SnCd₃ (space group R3̄m, #166)
functional: r2SCAN meta-GGA
V/N: 23.4 Å³/atom

SnCd₃Na₂O₆ (space group Fddd, #70)
functional: HSE06 hybrid DFT
V/N: 12.6 Å³/atom

Pd₂BaO₃ (space group I4₁/amd, #141), temperature: 900, bands: hse06, carriers: electrons, doping: 19
functional: perturbation theory (r2SCAN)
optical dielectric constant (AMSET input): 6.5

zircon VScO₄
functional: r2SCAN meta-GGA
theoretical E_g: 3.02 eV
lab value: optical gap 3.49 eV (77 K, lowest band of the luminescence excitation spectrum)

Mg₅CuO₆ (space group C2/m, #12)
functional: Boltzmann equation in the hybrid HSE06
remark: without scattering by spins
ratio of largest to smallest principal lattice thermal conductivity at room temperature from the phonon Boltzmann equation at the HSE06 level: 1.21
lowest principal lattice thermal conductivity (LTC) at room temperature from an HSE06 phonon BTE calculation: 12.13 W m⁻¹ K⁻¹
average lattice thermal conductivity at room temperature (HSE06): 13.8 W m⁻¹ K⁻¹

Pd₂S₃ (space group Pmmn, #59)
functional: HSE06 hybrid DFT
theoretical lowest direct bandgap: 0.94 eV

In₂AgNaSe₄ (space group R3m, #160), (112̄0) surface
functional: r2SCAN+rVV10
surface energy: 0.48 J/m²

Cr₅PoTe₄ (space group I4/m, #87)
functional: r2SCAN meta-GGA
maximum local magnetic moment: 3.89 μ_B
μ_0M: 0.97 T
abs((N_↑ − N_↓)/(N_↑ + N_↓)) at E_F: 100 %
ferromagnetic stabilization energy relative to the lowest competing magnetic order: 49 meV per magnetic atom

LiFe2Rh3O8 (space group P4332), temperature: 300, grain: 50
functional: GGA-PBEsol
remark: without scattering by spins
lattice thermal conductivity along the most conductive direction at room temperature from the Boltzmann transport equation with PBEsol: 17.38 W m⁻¹ K⁻¹
average lattice thermal conductivity of the isotopically pure crystal at room temperature (BTE, PBEsol): 17.40 W m⁻¹ K⁻¹
lattice thermal conductivity along the a axis at room temperature from the Boltzmann transport equation with the PBEsol functional: 17.38 W m⁻¹ K⁻¹
b-axis lattice thermal conductivity κ_lat at room temperature (PBEsol, phonon BTE): 17.38 W m⁻¹ K⁻¹
κ_lat,c (300 K, BTE, PBEsol): 17.38 W m⁻¹ K⁻¹

LiTiWO4 (space group P4122)
functional: r2SCAN+U
maximum local magnetic moment: 1.38 μ_B
μ_0M: 0.00 T

ZnTi₃N (space group Pm3̄m, #221)
functional: r2SCAN meta-GGA
V/N: 13.6 Å³/atom

CoBe₂CuO₄ (space group R3̄m, #166)
functional: r2SCAN+U
bulk modulus: 212 GPa

m-GaTe
functional: HSE06+D3
V/N: 28.5 Å³/atom
lab value: volume 29.94 Å³/atom (diffraction)

GeS (space group R3̄m, #166)
functional: HSE06 hybrid DFT
theoretical lowest direct bandgap: 0.81 eV
theoretical band gap including spin-orbit coupling: 0.48 eV
lab value: GeS (Pnma): smallest direct gap 1.59 eV (single crystal, 295 K, photoreflectance), band gap 1.65 eV

Ta₂CaS₄ (space group Pnnm, #58)
functional: r2SCAN meta-GGA
V/N: 19.6 Å³/atom

ordered BaSb₁.₅As₀.₅ (space group Pm, #6)
functional: r2SCAN, with independent particles
thin-film extinction coefficient (k) at λ = 365 nm: 2.27
film refractive index at 365 nm: 2.94

Ir₂MgSc (space group Fm3̄m, #225)
functional: phonons alone in r2SCAN, at 300 K
electron mean free path λ at room temperature (r2SCAN): 25.5 nm

SnTh₃O₈ (space group Pca2₁, #29), (141) surface
functional: r2SCAN meta-GGA
surface energy: 1.06 J/m²

ScBr3 (space group P63/mcm), (10-10) surface
functional: r2SCAN+rVV10
E_vac − E_VBM: 7.28 eV

WScMgLiN₄ (space group Pc, #7)
functional: r2SCAN, of the electrons alone, at long wavelengths
n_max − n_min: 0.163
refractive index (RI): 2.411

Ti₂Ag₃NaSe₆ (space group P1, #1)
functional: r2SCAN+rVV10
bulk modulus: 51 GPa

NbO₂ (space group I4₁/amd, #141)
functional: r2SCAN meta-GGA
V/N: 11.8 Å³/atom
lab value: NbO2 (I41/a): volume 11.59 Å³/atom (diffraction)

Ir₃CdO₈ (space group Cmmm, #65)
functional: r2SCAN meta-GGA
remark: the magnetic order is undecided
maximum local magnetic moment: 0.26 μ_B
μ_0M: 0.00 T
abs((N_↑ − N_↓)/(N_↑ + N_↓)) at E_F: 0.00 %
ferromagnetic stabilization energy relative to the lowest competing magnetic order: -3 meV per magnetic atom

CrSiS₃ (space group C2/m, #12), temperature: 300
functional: r2SCAN+rVV10
four-phonon contribution to the total scattering rate of heat-carrying phonons at room temperature (BTE, r2SCAN): 4.0 %
phonon mean-free-path at a normalised accumulated thermal conductivity of 0.5 at room temperature (Peierls–Boltzmann equation, r²SCAN): 127.6 nm